With AM05, we obtain for chalcopyrite CdSnAs2 a ΔEf of -0.11 eV per atom. In the lab, it shows a formation enthalpy of -60.7 kJ/mol.
With optB88-vdW, we obtain for LaAuSb2 in No. 129 a length of lattice vector a of 4.497 angstrom and a unit cell dimension c of 10.520 angstrom. In experiments on LaAuSb2 (P4/nmm), a = 4.436, c = 10.432 Å (diffraction).
With r2SCAN0, we obtain for titanite-type CaSi2O5 in C2/c a C33 of 403 GPa, a C44 of 31.8 GPa and a C66 of 103 GPa.
Calculations on sillenite Bi12GeO20 with PBEsol yield an atomic volume of 15.7 Å^3/atom. Measurements on Bi12GeO20 (I23) find a volume of 15.82 Å³/atom (diffraction).